First-principles data

crystal, space group, system, experimental value, functional, mean atomic volume [A^3/atom]
Fe4In3C2, No. 123, -, -, PBE, 13.6
double perovskite Cs2CuInBr6, -, at 1.5 GPa, -, PBEsol, 29.1
PbP, P4/mmm, -, -, r²SCAN, 25.1
MgCdZn2O4, No. 156, -, -, PBE, 13.4
BaSrBi, Imm2, -, -, PBE, 43.4
nickel disilicide, No. 225, -, volume 13.17 Å³/atom (diffraction), vdW-DF-C09, 13.4
FeCo3, No. 123, -, -, WC, 10.7
NbNi3, No. 59, -, volume 12.44 Å³/atom (diffraction), r²SCAN, 12.1